C7H7NO6Zn (C2/c): theory against experiment

### Volume
| source | value | notes |
|---|---|---|
| expt. | 9.58 Å³/atom | 296 K, diffraction |
| r2SCAN+rVV10 | 9.11 Å³/atom | calculated |